Relaxed structures from a DFT study of interstitial Pt in AlF3 (R-3c)

They can include metastable forms and reference structures, such as a clean host or a free molecule. Learned potentials proposed many of the starting structures, and made any amorphous part.

A periodic cell (Al16F48Pt, charge +4), relaxed in r2SCAN with forces of up to 0.15 eV/Å left:
65
Lattice="-4.884 -8.4593 0 -9.768 0 0 -4.884 -2.8198 -8.323" pbc="T T T"
F -8.954 -7.086 -7.381
F -11.434 -5.625 -7.382
F -8.929 -4.211 -7.383
F -14.146 -9.882 -7.289
F -9.367 -9.835 -7.26
F -16.144 -8.195 -7.29
F -13.686 -7.307 -7.295
F -13.608 -3.896 -7.259
F -6.343 -3.195 -7.259
F -11.275 -8.147 -7.188
F -6.852 -5.688 -7.19
F -11.199 -3.085 -7.194
Al -14.657 -8.461 -6.315
Al -9.74 -8.397 -6.286
Al -12.176 -4.291 -6.287
Al -7.402 -4.234 -6.286
F -15.583 -9.602 -5.252
F -8.257 -8.774 -5.302
F -13.202 -8.696 -5.26
F -15.181 -7.081 -5.262
F -13.237 -5.388 -5.297
F -7.821 -2.762 -5.302
F -10.171 -7.085 -5.181
F -8.322 -5.261 -5.179
F -10.824 -4.571 -5.182
F -10.668 -9.716 -5.098
F -5.799 -4.376 -5.092
F -12.852 -2.833 -5.093
Al -12.453 -9.805 -4.156
Al -16.923 -9.698 -4.154
Al -14.594 -5.879 -4.157
Pt -4.889 -2.82 -4.175
Al -9.773 -5.641 -4.103
F -4.231 -4.332 -3.187
F -6.53 -2.639 -3.188
F -3.91 -1.499 -3.188
F -11.777 -8.54 -3.113
F -6.784 -8.374 -3.126
F -13.631 -6.862 -3.132
F -8.727 -6.724 -3.134
F -11.232 -6 -3.129
F -6.26 -5.933 -3.114
F -9.357 -4.194 -3.134
F -11.281 -2.456 -3.111
F -8.901 -1.686 -3.127
Al -12.212 -7.062 -2.064
Al -7.322 -7.043 -2.062
Al -9.785 -2.818 -2.063
F -8.274 -3.139 -1.051
F -8.353 -8.189 -1.044
F -13.203 -8.125 -1.012
F -5.911 -7.364 -1
F -10.785 -7.288 -1.039
F -7.845 -5.694 -1.041
F -12.692 -5.594 -1.049
F -10.694 -3.945 -1.044
F -10.211 -1.435 -1.002
F -5.854 -4.016 -0.936
F -3.374 -3.061 -0.934
F -5.44 -1.389 -0.937
Al -4.891 -2.821 -0.106
Al -14.657 -8.461 -0.023
Al -9.831 -8.332 -0.048
Al -7.415 -4.345 -0.05
Al -12.075 -4.248 -0.049

A periodic cell (Al16F48Pt, charge +2, atomic moments summing to 2 μB), relaxed in r2SCAN with forces of up to 0.37 eV/Å left:
65
Lattice="-4.884 -8.4593 0 -9.768 0 0 -4.884 -2.8198 -8.323" pbc="T T T"
Al -14.668 -11.237 -8.312
Al -17.076 -7.07 -8.308
Al -12.264 -7.067 -8.31
Al -4.902 -2.817 -8.31
F -14.189 -9.86 -7.28
F -16.124 -8.174 -7.275
F -11.235 -8.116 -7.269
F -13.697 -7.338 -7.277
F -8.761 -7.347 -7.283
F -11.78 -5.665 -7.292
F -6.914 -5.653 -7.269
F -8.813 -3.897 -7.291
F -11.211 -3.144 -7.276
F -9.38 -9.866 -7.212
F -13.651 -3.873 -7.211
F -6.324 -3.172 -7.209
Al -14.668 -8.459 -6.287
Al -9.771 -8.367 -6.277
Al -12.157 -4.285 -6.278
Al -7.428 -4.259 -6.278
F -15.604 -9.551 -5.197
F -10.877 -9.452 -5.215
F -8.364 -8.831 -5.16
F -13.252 -8.728 -5.203
F -15.145 -7.099 -5.203
F -10.2 -7.04 -5.182
F -13.258 -5.276 -5.16
F -8.364 -5.294 -5.183
F -5.934 -4.679 -5.22
F -10.792 -4.577 -5.184
F -12.542 -2.783 -5.216
F -7.731 -2.811 -5.156
Pt -4.903 -2.819 -4.732
Al -16.966 -9.766 -4.122
Al -12.387 -9.793 -4.12
Al -14.654 -5.815 -4.124
Al -9.786 -5.637 -4.116
F -11.8 -8.487 -3.073
F -6.848 -8.404 -3.094
F -13.651 -6.797 -3.093
F -8.758 -6.712 -3.105
F -11.231 -5.991 -3.107
F -6.314 -5.961 -3.08
F -4.455 -4.262 -3.069
F -9.371 -4.209 -3.106
F -11.247 -2.468 -3.071
F -6.373 -2.485 -3.069
F -8.856 -1.708 -3.087
F -3.878 -1.71 -3.073
Al -12.209 -7.049 -2.032
Al -7.351 -7.031 -2.032
Al -9.798 -2.833 -2.029
Al -4.901 -2.82 -1.865
F -8.354 -8.157 -1.049
F -13.224 -8.117 -0.988
F -10.778 -7.352 -1.014
F -5.921 -7.374 -0.985
F -12.679 -5.62 -1.043
F -7.805 -5.642 -1.012
F -10.771 -3.923 -1.009
F -5.903 -3.947 -1.004
F -8.322 -3.141 -1.046
F -3.425 -3.125 -1.002
F -10.215 -1.423 -0.982
F -5.375 -1.389 -1.003

A periodic cell (Al16F48Pt), relaxed in r2SCAN with forces of up to 0.12 eV/Å left:
65
Lattice="-4.884 -8.4593 0 -9.768 0 0 -4.884 -2.8198 -8.323" pbc="T T T"
Al -9.784 -11.23 -8.321
Al -12.242 -7.068 -8.299
Al -9.777 -2.835 -8.302
F -6.848 -5.613 -7.382
F -14.243 -9.873 -7.265
F -9.321 -9.846 -7.317
F -16.074 -8.103 -7.29
F -11.186 -8.112 -7.298
F -8.755 -7.405 -7.316
F -11.762 -5.615 -7.336
F -8.759 -3.876 -7.28
F -13.611 -3.838 -7.291
F -11.189 -3.122 -7.256
F -13.649 -7.324 -7.199
F -6.311 -3.129 -7.247
Al -9.776 -8.475 -6.275
Al -7.324 -4.268 -6.28
Al -12.158 -4.217 -6.257
Al -14.656 -8.458 -6.239
F -8.44 -5.505 -5.545
F -10.303 -7.122 -5.25
F -13.15 -5.319 -5.276
F -5.843 -4.631 -5.28
F -10.78 -9.577 -5.245
F -15.676 -9.516 -5.202
F -13.221 -8.819 -5.205
F -8.347 -8.8 -5.238
F -15.062 -7.059 -5.176
F -10.742 -4.636 -5.22
F -7.752 -2.863 -5.181
F -12.592 -2.831 -5.164
Al -12.2 -9.854 -4.175
Al -7.346 -9.822 -4.16
Al -9.71 -5.813 -4.219
Al -14.516 -5.628 -4.233
F -6.903 -8.379 -3.156
F -13.505 -6.684 -3.207
F -4.415 -4.174 -3.193
F -9.505 -4.005 -3.218
F -11.741 -8.45 -3.14
F -9.033 -7.186 -3.129
F -11.126 -5.94 -3.095
Pt -7.641 -4.8 -3.126
F -11.242 -2.358 -3.055
F -6.282 -2.426 -3.127
F -8.737 -1.692 -3.072
F -3.882 -1.698 -3.105
F -6.018 -6.003 -3.029
Al -12.157 -7.044 -2.094
Al -4.872 -2.804 -2.08
Al -7.508 -7.088 -2.035
Al -9.824 -2.702 -2.025
F -13.247 -8.087 -1.085
F -12.616 -5.64 -1.061
F -10.791 -3.884 -1.079
F -5.922 -3.918 -1.071
F -3.465 -3.168 -1.051
F -8.347 -8.262 -1.011
F -10.772 -7.398 -1.016
F -5.974 -7.393 -1.032
F -8.412 -3.145 -0.977
F -10.239 -1.361 -0.985
F -5.346 -1.439 -1.004
F -7.88 -5.837 -0.704
Al -12.207 -4.234 -0.019

A periodic cell (Al16F48Pt, charge -2), relaxed in r2SCAN with forces of up to 0.15 eV/Å left:
65
Lattice="-4.884 -8.4593 0 -9.768 0 0 -4.884 -2.8198 -8.323" pbc="T T T"
Al -9.86 -2.885 -8.261
Al -4.904 -2.873 -8.292
Al -12.274 -7.103 -8.249
F -15.729 -7.845 -7.613
F -13.71 -4.167 -7.539
F -9.397 -9.825 -7.375
F -11.107 -8.11 -7.305
F -6.929 -5.608 -7.293
F -14.276 -9.97 -7.188
F -8.624 -7.452 -7.159
F -11.825 -5.687 -7.242
F -8.788 -3.928 -7.242
F -11.259 -3.24 -7.238
F -6.335 -3.185 -7.228
F -13.543 -7.534 -7.129
F -16.549 -9.286 -6.185
Al -14.798 -8.578 -6.171
Al -9.733 -8.475 -6.177
Al -12.352 -4.288 -6.188
Al -7.361 -4.259 -6.205
F -10.811 -9.526 -5.2
F -13.088 -8.754 -5.195
F -15.228 -7.127 -5.175
F -10.332 -7.005 -5.225
F -13.263 -5.682 -5.204
F -8.385 -5.339 -5.188
F -10.829 -4.599 -5.18
F -7.765 -2.846 -5.165
F -5.95 -4.656 -5.147
Pt -3.87 -2.856 -4.979
F -8.531 -8.487 -4.887
F -15.099 -9.55 -4.639
Al -16.914 -9.787 -4.411
Al -9.847 -5.657 -4.151
Al -12.217 -9.859 -4.14
Al -14.677 -5.742 -4.115
F -6.301 -2.52 -3.163
F -11.755 -8.481 -3.058
F -6.945 -8.477 -3.102
F -13.708 -6.839 -3.054
F -6.394 -6.059 -3.106
F -11.263 -5.994 -3.068
F -9.385 -4.234 -3.142
F -11.224 -2.469 -3.137
F -8.85 -6.686 -3.048
F -8.623 -1.81 -2.964
F -4.588 -4.445 -2.872
F -3.975 -1.608 -2.729
Al -7.4 -7.124 -2.053
Al -9.84 -2.808 -2.111
Al -12.245 -7.084 -2.032
Al -4.941 -2.836 -2.02
F -10.994 -3.817 -1.231
F -10.29 -1.383 -1.105
F -13.245 -8.161 -1.019
F -8.426 -8.147 -0.977
F -5.962 -7.452 -1.008
F -10.826 -7.405 -0.973
F -12.675 -5.685 -0.989
F -7.772 -5.714 -0.982
F -6.061 -3.869 -1.041
F -8.531 -3.31 -0.953
F -3.629 -3.234 -0.869
F -5.491 -1.476 -0.902
Al -12.212 -4.231 -0.006

A periodic cell (Al16F48Pt, charge -4), relaxed in r2SCAN with forces of up to 0.31 eV/Å left:
65
Lattice="-4.884 -8.4593 0 -9.768 0 0 -4.884 -2.8198 -8.323" pbc="T T T"
Al -14.598 -11.238 -8.281
Al -12.195 -7.012 -8.318
Al -9.796 -11.235 -8.243
F -8.793 -7.689 -7.688
F -11.806 -5.543 -7.411
F -14.219 -9.765 -7.263
F -16.066 -8.1 -7.284
F -11.146 -8.005 -7.291
F -8.699 -3.83 -7.283
F -6.324 -3.282 -7.295
F -9.566 -9.848 -7.219
F -13.65 -7.251 -7.239
F -6.963 -5.687 -7.233
F -13.441 -3.676 -7.243
F -11.079 -3.139 -7.162
Al -14.629 -8.361 -6.208
Al -9.788 -8.304 -6.159
Al -12.074 -4.277 -6.133
Al -7.203 -4.176 -5.979
F -8.949 -6.78 -5.715
F -8.251 -9.044 -5.417
F -5.32 -4.18 -5.413
F -7.762 -2.428 -5.424
F -10.62 -4.835 -5.319
F -15.589 -9.469 -5.155
F -15.087 -6.966 -5.205
F -13.118 -5.321 -5.211
F -10.703 -9.525 -5.143
F -13.218 -8.616 -5.145
F -11.044 -7.208 -5.129
F -12.335 -2.903 -4.989
Al -12.187 -9.758 -4.17
Al -9.734 -6.299 -4.154
Al -7.309 -9.775 -4.125
Al -5.14 -5.492 -4.139
Pt -7.708 -5.134 -3.876
F -9.494 -7.905 -3.491
F -13.422 -6.666 -3.32
F -9.756 -3.872 -3.306
F -6.928 -8.293 -3.245
F -4.404 -4.128 -3.118
F -6.308 -2.394 -3.105
F -3.866 -1.747 -3.147
F -8.739 -1.637 -3.109
F -11.844 -8.51 -2.952
F -11.046 -5.985 -2.985
F -11.267 -2.105 -2.827
F -5.625 -6.058 -2.46
Al -7.374 -6.817 -2.182
Al -12.204 -6.987 -2.112
Al -4.876 -2.76 -2.089
Al -9.759 -2.737 -2.08
F -12.496 -5.493 -1.213
F -8.447 -8.036 -1.111
F -5.887 -3.819 -1.052
F -8.301 -3.24 -1.137
F -13.337 -7.875 -1.013
F -6.109 -7.653 -0.963
F -10.744 -3.784 -0.969
F -3.44 -3.066 -1.04
F -5.309 -1.38 -1.011
F -10.891 -7.405 -0.899
F -9.935 -1.441 -0.886
F -7.709 -5.725 -0.703
Al -2.437 -4.187 -0.014

A periodic cell (Al16F48Pt, charge -3, atomic moments summing to 0.6 μB), relaxed in r2SCAN with forces of up to 0.17 eV/Å left:
65
Lattice="-4.884 -8.4593 0 -9.768 0 0 -4.884 -2.8198 -8.323" pbc="T T T"
Al -14.585 -11.243 -8.295
Al -9.795 -11.215 -8.236
F -8.794 -7.748 -7.71
F -11.789 -5.572 -7.37
F -14.199 -9.799 -7.251
F -16.059 -8.11 -7.283
F -11.178 -8.061 -7.323
F -8.706 -3.849 -7.266
F -13.496 -3.75 -7.263
F -6.309 -3.317 -7.272
F -9.512 -9.888 -7.154
F -13.641 -7.277 -7.222
F -7.011 -5.715 -7.185
F -11.103 -3.139 -7.207
Al -14.627 -8.392 -6.21
Al -9.8 -8.29 -6.188
Al -12.11 -4.242 -6.178
Al -7.267 -4.257 -6.042
F -9.03 -6.681 -5.824
F -8.274 -8.915 -5.352
F -5.472 -4.352 -5.357
F -7.697 -2.537 -5.363
F -10.67 -4.763 -5.293
F -15.613 -9.481 -5.165
F -13.21 -8.684 -5.154
F -15.068 -7 -5.18
F -13.129 -5.289 -5.206
F -10.686 -9.519 -5.123
F -11.041 -7.226 -5.13
F -12.431 -2.851 -5.067
Al -9.798 -6.141 -4.292
Al -12.167 -9.787 -4.161
Al -7.329 -9.765 -4.136
Al -4.931 -5.581 -4.122
Pt -7.734 -5.076 -3.817
F -9.343 -7.616 -3.403
F -13.358 -6.697 -3.349
F -6.887 -8.311 -3.2
F -9.777 -3.945 -3.172
F -4.38 -4.13 -3.13
F -6.302 -2.445 -3.113
F -8.733 -1.664 -3.115
F -3.893 -1.697 -3.141
F -11.781 -8.53 -2.955
F -11.058 -5.958 -3.031
F -11.287 -2.158 -2.89
F -5.59 -6.111 -2.535
Al -7.318 -6.867 -2.184
Al -12.145 -7.001 -2.113
Al -4.869 -2.767 -2.086
Al -9.782 -2.708 -2.057
F -12.467 -5.497 -1.234
F -8.403 -8.039 -1.1
F -5.895 -3.832 -1.058
F -8.323 -3.164 -1.078
F -13.314 -7.87 -1.013
F -3.445 -3.075 -1.03
F -10.012 -1.352 -0.958
F -5.296 -1.381 -1.013
F -6.106 -7.538 -0.878
F -10.836 -7.383 -0.918
F -10.755 -3.718 -0.901
F -7.791 -5.672 -0.808
Al -7.327 -4.193 -0.002
Al -2.445 -4.211 -0.013

A periodic cell (Al16F48Pt, charge -1, atomic moments summing to 0.9 μB), relaxed in r2SCAN with forces of up to 0.14 eV/Å left:
65
Lattice="-4.884 -8.4593 0 -9.768 0 0 -4.884 -2.8198 -8.323" pbc="T T T"
Al -17.082 -7.08 -8.271
Al -12.235 -7.08 -8.317
Al -4.916 -2.874 -8.314
Al -9.817 -2.867 -8.249
F -13.671 -4.153 -7.541
F -9.521 -9.819 -7.362
F -15.992 -8.066 -7.271
F -11.215 -8.119 -7.265
F -13.641 -7.424 -7.254
F -11.772 -5.727 -7.266
F -11.195 -3.337 -7.25
F -14.276 -9.93 -7.181
F -8.734 -7.403 -7.215
F -6.905 -5.661 -7.239
F -8.749 -3.922 -7.246
F -6.313 -3.233 -7.228
F -17.161 -9.903 -6.21
Al -14.622 -8.476 -6.176
Al -9.777 -8.427 -6.193
Al -12.291 -4.368 -6.231
Al -7.354 -4.274 -6.192
F -10.797 -9.505 -5.165
F -13.118 -8.752 -5.191
F -15.147 -7.085 -5.152
F -10.352 -6.985 -5.213
F -13.214 -5.644 -5.181
F -8.396 -5.328 -5.175
Pt -3.919 -2.864 -5.15
F -7.732 -2.836 -5.163
F -5.951 -4.672 -5.127
F -10.844 -4.572 -5.139
F -15.369 -9.455 -4.902
F -8.528 -8.442 -4.893
Al -17.065 -9.759 -4.278
Al -14.655 -5.728 -4.094
Al -9.842 -5.653 -4.13
Al -7.324 -1.409 -4.118
F -11.228 -2.481 -3.151
F -6.904 -8.438 -3.084
F -8.825 -6.681 -3.051
F -6.347 -6.001 -3.058
F -9.383 -4.234 -3.12
F -6.277 -2.49 -3.114
F -8.732 -1.77 -3.084
F -11.778 -8.481 -3.049
F -13.687 -6.793 -3.022
F -11.252 -5.995 -3.05
F -4.485 -4.331 -2.988
F -3.858 -1.601 -2.809
Al -9.828 -2.821 -2.1
Al -12.23 -7.08 -2.006
Al -7.381 -7.085 -2.045
Al -4.866 -2.809 -2.013
F -10.826 -3.897 -1.052
F -10.286 -1.406 -1.104
F -13.243 -8.147 -0.997
F -8.398 -8.121 -0.972
F -10.814 -7.417 -0.956
F -5.959 -7.446 -1.015
F -12.646 -5.673 -0.966
F -7.778 -5.675 -1.001
F -5.934 -3.907 -1.038
F -8.392 -3.215 -1.046
F -3.487 -3.208 -0.938
F -5.384 -1.458 -0.944

A periodic cell (Al16F48Pt, charge +1, atomic moments summing to 1 μB), relaxed in r2SCAN with forces of up to 0.16 eV/Å left:
65
Lattice="-4.884 -8.4593 0 -9.768 0 0 -4.884 -2.8198 -8.323" pbc="T T T"
Al -12.223 -7.053 -8.28
Al -9.783 -2.834 -8.312
Al -4.869 -2.811 -8.297
F -14.215 -9.879 -7.295
F -9.305 -9.873 -7.286
F -16.093 -8.139 -7.289
F -11.197 -8.135 -7.301
F -13.649 -7.389 -7.263
F -8.771 -7.384 -7.283
F -11.78 -5.619 -7.329
F -6.899 -5.648 -7.314
F -13.651 -3.907 -7.289
F -8.772 -3.899 -7.278
F -11.22 -3.123 -7.287
F -6.306 -3.147 -7.256
Al -14.668 -8.484 -6.254
Al -9.77 -8.482 -6.265
Al -12.209 -4.212 -6.281
Al -7.322 -4.245 -6.298
F -8.398 -5.357 -5.284
F -13.167 -5.331 -5.255
F -10.788 -4.601 -5.272
F -15.673 -9.555 -5.215
F -10.787 -9.555 -5.238
F -13.235 -8.805 -5.208
F -8.349 -8.786 -5.208
F -15.069 -7.074 -5.203
F -10.258 -7.104 -5.217
F -5.881 -4.648 -5.233
F -12.646 -2.837 -5.198
F -7.736 -2.837 -5.203
Al -7.35 -9.865 -4.19
Al -12.214 -9.825 -4.183
Al -14.531 -5.682 -4.215
Al -9.861 -5.707 -4.233
F -13.549 -6.736 -3.176
F -4.466 -4.227 -3.16
F -9.593 -4.109 -3.238
F -11.757 -8.456 -3.129
F -6.905 -8.454 -3.147
F -8.767 -6.726 -3.128
F -11.195 -5.981 -3.11
Pt -7.461 -4.464 -3.13
F -11.269 -2.414 -3.077
F -6.262 -2.389 -3.127
F -8.755 -1.755 -3.101
F -3.881 -1.717 -3.119
F -6.089 -6.131 -3.022
Al -12.192 -7.07 -2.064
Al -4.84 -2.802 -2.071
Al -7.336 -7.163 -2.024
Al -9.864 -2.739 -2.041
F -13.225 -8.143 -1.054
F -10.8 -3.901 -1.053
F -5.914 -3.891 -1.056
F -8.348 -8.207 -1.042
F -10.758 -7.395 -1.045
F -5.913 -7.412 -0.985
F -12.647 -5.663 -1.04
F -7.761 -5.724 -0.968
F -8.409 -3.188 -1.022
F -3.448 -3.177 -1.045
F -10.239 -1.381 -1.001
F -5.321 -1.433 -1.013
Al -12.22 -4.258 0

A periodic cell (Al16F48Pt, charge +3, atomic moments summing to 1 μB), relaxed in r2SCAN with forces of up to 0.15 eV/Å left:
65
Lattice="-4.884 -8.4593 0 -9.768 0 0 -4.884 -2.8198 -8.323" pbc="T T T"
F -8.979 -7.095 -7.388
F -11.433 -5.599 -7.384
F -8.913 -4.22 -7.368
F -14.153 -9.868 -7.283
F -9.398 -9.826 -7.261
F -16.139 -8.184 -7.295
F -13.698 -7.305 -7.311
F -6.336 -3.22 -7.265
F -11.298 -8.106 -7.235
F -6.861 -5.704 -7.192
F -13.6 -3.89 -7.249
F -11.184 -3.082 -7.19
Al -14.665 -8.444 -6.296
Al -12.171 -4.27 -6.253
Al -9.819 -8.416 -6.249
Al -7.361 -4.255 -6.244
F -15.615 -9.578 -5.258
F -8.29 -8.764 -5.318
F -15.172 -7.061 -5.257
F -13.198 -5.424 -5.313
F -7.825 -2.775 -5.323
F -10.826 -9.514 -5.18
F -13.238 -8.689 -5.243
F -10.185 -7.027 -5.206
F -8.312 -5.278 -5.16
F -10.792 -4.553 -5.176
F -5.796 -4.446 -5.101
F -12.764 -2.853 -5.098
Al -12.384 -9.793 -4.184
Al -16.963 -9.705 -4.162
Pt -4.848 -2.861 -4.177
Al -14.564 -5.88 -4.111
Al -9.775 -5.638 -4.099
F -6.53 -2.592 -3.223
F -8.87 -1.688 -3.16
F -3.88 -1.474 -3.203
F -11.761 -8.534 -3.074
F -6.793 -8.38 -3.131
F -13.648 -6.99 -3.14
F -8.754 -6.74 -3.122
F -11.243 -6 -3.129
F -6.283 -5.971 -3.114
F -4.166 -4.559 -3.108
F -9.354 -4.202 -3.12
F -11.255 -2.437 -3.116
Al -12.22 -7.078 -2.067
Al -7.324 -7.049 -2.07
Al -9.776 -2.792 -2.088
F -7.847 -5.681 -1.06
F -10.706 -3.916 -1.053
F -8.287 -3.119 -1.053
F -8.345 -8.177 -1.026
F -13.193 -8.122 -0.974
F -5.917 -7.371 -0.996
F -10.779 -7.29 -1.034
F -12.677 -5.619 -1.033
F -5.873 -3.983 -0.955
F -10.192 -1.417 -1.013
F -3.376 -3.066 -0.939
F -5.42 -1.38 -0.926
Al -12.087 -4.25 -0.056
Al -7.426 -4.323 -0.069
Al -4.887 -2.825 -0.101
Al -4.888 -8.457 -0.004
Al -9.821 -8.332 -0.034

A periodic cell (Al16F48Pt, charge +3, net moment 1 μB), relaxed in HSE06 with forces of up to 0.14 eV/Å left:
65
Lattice="-4.884 -8.4593 0 -9.768 0 0 -4.884 -2.8198 -8.323" pbc="T T T"
F -8.984 -7.097 -7.39
F -11.435 -5.596 -7.38
F -8.909 -4.221 -7.364
F -14.165 -9.87 -7.282
F -9.415 -9.824 -7.263
F -16.136 -8.174 -7.296
F -13.69 -7.316 -7.31
F -13.591 -3.882 -7.255
F -6.333 -3.233 -7.273
F -11.298 -8.103 -7.229
F -6.864 -5.706 -7.181
F -11.179 -3.087 -7.179
Al -14.666 -8.444 -6.295
Al -12.173 -4.274 -6.253
Al -9.822 -8.416 -6.248
Al -7.359 -4.253 -6.244
F -15.633 -9.571 -5.265
F -8.293 -8.771 -5.324
F -15.162 -7.056 -5.257
F -13.204 -5.422 -5.325
F -7.817 -2.772 -5.334
F -10.816 -9.513 -5.173
F -13.244 -8.702 -5.24
F -10.17 -7.028 -5.203
F -10.802 -4.561 -5.171
F -8.309 -5.263 -5.15
F -5.786 -4.417 -5.097
F -12.789 -2.867 -5.093
Al -12.378 -9.798 -4.184
Al -16.972 -9.707 -4.162
Pt -4.84 -2.865 -4.184
Al -14.56 -5.876 -4.109
Al -9.775 -5.637 -4.097
F -6.5 -2.586 -3.243
F -8.858 -1.707 -3.165
F -3.886 -1.496 -3.219
F -11.773 -8.539 -3.07
F -6.809 -8.382 -3.136
F -13.641 -6.979 -3.141
F -8.749 -6.73 -3.12
F -11.238 -6.012 -3.13
F -6.277 -5.979 -3.115
F -4.187 -4.546 -3.118
F -9.366 -4.206 -3.113
F -11.252 -2.427 -3.119
Al -12.219 -7.076 -2.066
Al -7.325 -7.051 -2.072
Al -9.774 -2.792 -2.09
F -7.83 -5.682 -1.06
F -8.287 -3.132 -1.052
F -8.358 -8.17 -1.029
F -13.196 -8.1 -0.966
F -5.927 -7.389 -1
F -10.786 -7.302 -1.033
F -12.664 -5.608 -1.038
F -10.711 -3.896 -1.047
F -10.17 -1.414 -1.02
F -5.873 -3.975 -0.95
F -3.381 -3.065 -0.933
F -5.418 -1.385 -0.921
Al -7.423 -4.326 -0.068
Al -12.086 -4.244 -0.054
Al -4.887 -2.824 -0.088
Al -4.887 -8.456 -0.007
Al -9.826 -8.336 -0.032

A periodic cell (Al16F48Pt, charge +2, net moment 2 μB), relaxed in HSE06 with forces of up to 0.10 eV/Å left:
65
Lattice="-4.884 -8.4593 0 -9.768 0 0 -4.884 -2.8198 -8.323" pbc="T T T"
Al -14.667 -11.237 -8.31
Al -17.077 -7.071 -8.309
Al -12.264 -7.067 -8.309
Al -4.902 -2.818 -8.313
F -14.201 -9.86 -7.276
F -16.119 -8.164 -7.275
F -11.228 -8.104 -7.268
F -13.69 -7.351 -7.277
F -8.76 -7.363 -7.289
F -11.794 -5.664 -7.289
F -6.929 -5.654 -7.269
F -8.805 -3.886 -7.288
F -11.201 -3.157 -7.27
F -9.396 -9.868 -7.213
F -13.645 -3.86 -7.211
F -6.319 -3.184 -7.212
Al -14.669 -8.458 -6.287
Al -9.771 -8.37 -6.277
Al -12.158 -4.285 -6.277
Al -7.427 -4.26 -6.277
F -15.619 -9.541 -5.202
F -10.867 -9.459 -5.211
F -8.366 -8.835 -5.16
F -13.255 -8.741 -5.205
F -15.13 -7.093 -5.203
F -10.184 -7.042 -5.183
F -13.263 -5.266 -5.158
F -8.369 -5.28 -5.182
F -5.933 -4.666 -5.213
F -10.802 -4.59 -5.184
F -12.552 -2.789 -5.213
F -7.725 -2.811 -5.159
Pt -4.901 -2.818 -4.701
Al -16.971 -9.769 -4.124
Al -12.383 -9.796 -4.123
Al -14.654 -5.808 -4.124
Al -9.786 -5.638 -4.115
F -11.817 -8.488 -3.075
F -6.866 -8.409 -3.094
F -13.646 -6.782 -3.093
F -8.751 -6.698 -3.105
F -11.223 -6.004 -3.106
F -6.303 -5.972 -3.076
F -4.468 -4.255 -3.076
F -9.386 -4.211 -3.106
F -11.239 -2.455 -3.074
F -6.363 -2.476 -3.076
F -8.848 -1.724 -3.095
F -3.875 -1.724 -3.077
Al -12.208 -7.05 -2.03
Al -7.352 -7.029 -2.031
Al -9.797 -2.834 -2.03
Al -4.901 -2.819 -1.873
F -13.228 -8.104 -0.984
F -8.36 -8.141 -1.045
F -10.783 -7.363 -1.013
F -5.928 -7.387 -0.985
F -12.666 -5.621 -1.045
F -7.792 -5.64 -1.012
F -10.779 -3.911 -1.011
F -5.91 -3.93 -1.006
F -8.33 -3.152 -1.046
F -3.433 -3.136 -1.008
F -10.199 -1.423 -0.984
F -5.359 -1.389 -1.007

A periodic cell (Al16F48Pt, charge +1, net moment 1 μB), relaxed in HSE06 with forces of up to 0.23 eV/Å left:
65
Lattice="-4.884 -8.4593 0 -9.768 0 0 -4.884 -2.8198 -8.323" pbc="T T T"
Al -12.223 -7.058 -8.282
Al -14.636 -2.813 -8.3
Al -9.786 -2.832 -8.314
F -14.229 -9.88 -7.296
F -9.319 -9.875 -7.286
F -16.088 -8.129 -7.289
F -11.19 -8.123 -7.298
F -13.642 -7.404 -7.266
F -8.765 -7.396 -7.282
F -11.798 -5.625 -7.325
F -6.915 -5.65 -7.312
F -13.646 -3.898 -7.288
F -8.765 -3.886 -7.28
F -6.298 -3.162 -7.256
F -11.217 -3.137 -7.291
Al -14.669 -8.486 -6.255
Al -9.768 -8.482 -6.264
Al -12.21 -4.214 -6.279
Al -7.324 -4.246 -6.298
F -8.399 -5.34 -5.273
F -10.795 -4.612 -5.267
F -15.678 -9.545 -5.212
F -10.795 -9.541 -5.24
F -13.24 -8.815 -5.209
F -8.352 -8.796 -5.208
F -15.055 -7.076 -5.207
F -10.238 -7.1 -5.211
F -13.181 -5.318 -5.249
F -5.887 -4.658 -5.24
F -12.635 -2.838 -5.197
F -7.72 -2.832 -5.209
Al -7.351 -9.867 -4.19
Al -12.214 -9.824 -4.185
Al -14.544 -5.684 -4.211
Al -9.854 -5.7 -4.226
F -13.55 -6.723 -3.173
F -4.483 -4.227 -3.158
F -9.579 -4.129 -3.219
F -11.773 -8.456 -3.131
F -6.922 -8.456 -3.144
F -8.747 -6.693 -3.127
F -11.187 -5.996 -3.112
Pt -7.458 -4.458 -3.128
F -11.257 -2.406 -3.08
F -6.261 -2.386 -3.128
F -8.744 -1.769 -3.098
F -3.878 -1.734 -3.123
F -6.111 -6.13 -3.036
Al -12.194 -7.071 -2.065
Al -4.842 -2.801 -2.07
Al -7.333 -7.155 -2.028
Al -9.859 -2.75 -2.044
F -13.232 -8.132 -1.056
F -8.353 -8.188 -1.044
F -10.765 -7.403 -1.047
F -5.918 -7.426 -0.99
F -12.634 -5.662 -1.042
F -7.749 -5.717 -0.981
F -10.808 -3.889 -1.048
F -5.917 -3.876 -1.048
F -8.414 -3.201 -1.018
F -3.454 -3.188 -1.047
F -10.221 -1.387 -1.006
F -5.308 -1.432 -1.014
Al -12.221 -4.26 0
